DFT results

With PW91, we obtain for the point defect N_{O} (next to 3 In and 1 Mg) in GaInMgO₄ (space group R3m, #160) (25% N substitution) a net spin magnetic moment per cell of 1 μB and a largest local spin magnetic moment μ_spin of 0.791 μB.
With DFT-PBEsol, we obtain for a (112̄0)-oriented film of BaSn₅ (thickness of about 8 Å, with substitution of the outermost Sn by Pb) a work function φ of 3.69 eV.
Calculations on the (100) surface of MgCd2S3 (space group Pmn21) (8.2 Å film) with DFT-r2SCAN yield an avg. NN distance rNN of 2.441 Å, a distance between the top and bottom atomic planes of the slab of 6.636 Å and a shortest interatomic distance of 2.365 Å.
With DFT (LDA), we obtain for the (110) CsF₆GeRb surface (space group F4̄3m, #216) (film 9.5 angstroms in thickness) an E_vac − E_CBM of 2.78 eV.
With DFT-PBEsol, we obtain for Al₃CuPt (space group P3̄m1, #164) an electronic DOS in a window of about ±0.4 eV centered on the Fermi energy of 0.190 states/eV per atom.
With vdW-DF-cx, we obtain for the neutral point defect V_{Ca} in CaO₄S (space group Pmn2₁, #31) (24-atom supercell, elemental reference states) (remark: doubtful: it includes the strain energy of another functional's geometry) a formation energy of 11.30 eV.
Calculations on a (110) slab of orthorhombic tridymite (O₂Si) (space group C222₁, #20) (film 13.2 angstroms in thickness) with DFT-PBEsol yield an ionisation energy of 6.54 eV. When O2Si (amorphous) is measured, the ionisation energy is 9.4 eV.
Calculations on the (110) PdRh surface (space group P4/mmm, #123) (film 11.5 angstroms in thickness) with DFT-PBEsol yield an avg. NN distance rNN of 2.660 Å, a distance between the top and bottom atomic planes of the slab of 9.623 Å and a shortest interatomic distance of 2.618 Å.
Calculations on the point defect O_{F} in F₆FeLi₃ (space group P3̄1m, #162) (16.7% O substitution) with DFT (LDA) (remark: doubtful) yield a theoretical largest spacing between adjacent energy levels near the Fermi level of 0.640 eV and a theoretical occupied-unoccupied gap of 0.623 eV.
Calculations on ordered BiSbS₀.₅TeSe₁.₅ (space group Cm, #8) with PBE+D3(BJ) yield a cell volume per atom of 28.5 A^3/atom.
With DFT-r2SCAN, we obtain for ordered Ta₀.₅Nb₀.₅MoIr₂Si₂ (space group Pm, #6) (remark: doubtful) a cell volume per atom of 14.5 A^3/atom.
With SCAN, we obtain for ordered Hf₀.₂₅Zr₀.₂₅Ti₀.₅Si₀.₇₅Ge₀.₂₅ (space group Pm, #6) (remark: doubtful: it includes the strain energy of another functional's geometry) a ΔHf of -0.78 eV per atom.
Calculations on ordered Al₀.₂₅In₀.₅Ga₀.₂₅P₀.₇₅As₀.₂₅ (space group P1, #1) with PET-OMat-S (machine-learned potential) yield a ΔHf of -0.34 eV per atom.
With vdW-DF-cx, we obtain for ordered InSe₀.₇₅S₀.₂₅ (space group P3m1, #156) a theoretical largest spacing between adjacent energy levels near the Fermi level of 0.418 eV and a theoretical occupied-unoccupied gap of 0.418 eV.
With LAK, we obtain for the (110) CGeSi₂ surface (space group I4̄2d, #122) (film 3.5 angstroms in thickness) a theoretical minimum direct band gap of 1.325 eV.
With SevenNet-0 (machine-learned potential), we obtain for ordered PbSe₀.₇₅S₀.₂₅ (space group Pm3̄m, #221) a cell volume per atom of 29.3 A^3/atom.
With RPBE, we obtain for the (11-20) surface of CdZnS2 (space group P3m1) (7.9 Å film) (remark: doubtful: it includes the strain energy of another functional's geometry) a surface energy of 0.24 J/m^2.
Calculations on the (100) GeSiW surface (space group I4mm, #107) (film 9.8 angstroms in thickness) with PET-OMAD-S (machine-learned potential) yield a surface energy of 2.44 J/m^2.
Calculations on the (110) ordered Si₁.₅Ge₀.₅C surface (space group C222₁, #20) (film 4.6 angstroms in thickness) with DFT (LDA) (remark: doubtful: the gap is so narrow that the bands may be crossed or inverted) yield a theoretical VBM–CBM gap of 0.04 eV.
With DFT-PBE, we obtain for zinc-blende HgSe (space group F-43m) a lattice parameter along the a axis of 6.266 Å, a mass density of 7.547 g cm⁻³, an avg. NN distance rNN of 2.713 Å and a shortest interatomic distance of 2.713 Å. As measured, it has a = 6.07 Å (zinc blende, 300 K) and a density of 8.25 g/cm³ (300 K).
With WC, we obtain for B1 NY a cell volume per atom of 14.4 A^3/atom. In the lab, NY (Fm-3m) shows a volume of 14.50 Å³/atom (diffraction).
Calculations on FeCoPtPdNi8 (space group Pm) with DFT-PBE yield a ΔHf of -0.03 eV per atom.
With DFT-PBE, we obtain for the (11-20) surface of LiSbTe2 (space group P-3m1) (6.4 Å film) an ionisation energy of 4.88 eV.
With DFT-PBEsol, we obtain for the (100) SiTi surface (space group Cmmm, #65) (film 9.1 angstroms in thickness) an electronic DOS in a window of about ±0.2 eV centered on the Fermi energy of 0.839 states/eV per atom.
Calculations on Hg₂S₂SeZn (space group P3m1, #156) with HSEsol yield a theoretical VBM–CBM gap of 0.32 eV.
Calculations on AlInN₅Sc₂Y (space group Imm2, #44) with DFT-HSE06 yield a theoretical minimum direct band gap of 2.063 eV.
With revPBE, we obtain for Ta substituting for La (5-fold site) in La2Bi (space group I4/mmm) (1 in 20) (remark: doubtful: it includes the strain energy of another functional's geometry) a substitution energy E_sub of 4.28 eV.
Calculations on ordered Ge₀.₅SiSn₀.₅C (space group I4̄m2, #119) with PET-OMAD-S (machine-learned potential) (remark: without LO-TO splitting) yield a highest optical phonon frequency at Γ of 631 cm⁻¹.
Calculations on an isolated sheet of MoSSe (space group Pm, #6) (2-layer slab) with PBE+D3(BJ) yield a cleavage energy of 0.58 J/m^2.
Calculations on the (110) rock-salt SnTe surface (space group Fm3̄m, #225) (film 13.6 angstroms in thickness) with DFT-PBE yield a surface energy of 0.21 J/m^2.
With r²SCAN+D3(BJ), we obtain for the (100) Al₃AsP₂ surface (space group Pmn2₁, #31) (film 5.9 angstroms in thickness) an E_vac − E_CBM of 5.09 eV.
With DFT-PBEsol, we obtain for In4P3As (space group R3m) a lattice parameter along the a axis of 4.195 Å and a unit-cell parameter c of 41.08 Å.